Formula; Symmetry; System; Functional; Remark; Result; observed
CdHgS2; Pca21; (100) surface, 3.6 Å film; HSE06@PBE; -; electron affinity 3.91 eV; -
AlGa2N3; Fmm2; sheet, 3 layers; rVV10; -; cleavage energy 0.43 J/m2; -
SnSi3S8; C2; -; DFT-HSE06; -; calculated band gap 3.35 eV; -
B2 Co1 Ni1(0 1 0) surface; Amm2; 4.3 Å slab; DFT-r2SCAN; -; density of states within about 0.2 eV of the Fermi level 0.596 states/eV per atom; -
C1 Nb1; -; (001)-oriented slab, about 9 Å thick, with hafnium in place of the outermost niobium; DFT-PBE; -; density of states within about 0.2 eV of the Fermi level 0.277 states/eV per atom; -
O4 Ta1 Y1; I4̄m2; neutral O-site vacancy (VO) (next to 2 Ta), cell size N_atoms = 30; DFT-PBEsol; doubtful; "net spin moment of the cell 0.222 μB; largest spin moment on one atom 0.027 μB"; -
1T-SnS₂; -; two-dimensional structure, 4 ML; PBE+D3(BJ); -; electron affinity 5.22 eV; SnS2 (P-3m1): electron affinity 4.24 eV
Ni(0 0 1) surface; -; 5.2 Å slab; DFT-PBEsol; -; net moment 0.74 μB/atom; -
C49 TiSi₂(0 0 1) surface; Cmcm; 7.1 Å slab; DFT-PBEsol; -; work function 4.49 eV; TiSi2 (Fddd): work function 4 eV
ordered Sc₀.₅In₀.₅N(112̄0) surface; R3̄m; 8.2 Å slab; DFT (LDA); -; electron affinity 4.01 eV; -
rocksalt CoH; -; -; LDA (VWN); -; calculated band gap 0.00 eV; -
L10 AuCu; P4/mmm; (110) surface, 4.0 Å film; DFT-PBE; -; density of states within about 0.2 eV of the Fermi level 0.269 states/eV per atom; -
Li2 Sn5; P4/mbm; -; DFT-PBEsol; -; volume 22.9 Å³/atom; volume 23.56 Å³/atom (diffraction)
fergusonite YNbO4; C2/c; neutral Y vacancy, 24-atom cell; DFT-PBEsol; -; "net spin moment of the cell 3 μB; largest spin moment on one atom 0.524 μB"; -
Al3 Ga1 Li4 O8; C2; -; DFT-PBE; -; energy of mixing from LiAlO2 and LiGaO2 in the P41212 structure 2.449 meV/atom; -
ordered Sn₀.₅Si₀.₅O₂; Cmmm; -; DFT-HSE06; -; "calculated widest gap near the Fermi level 4.020 eV; calculated gap between filled and empty levels 4.020 eV"; -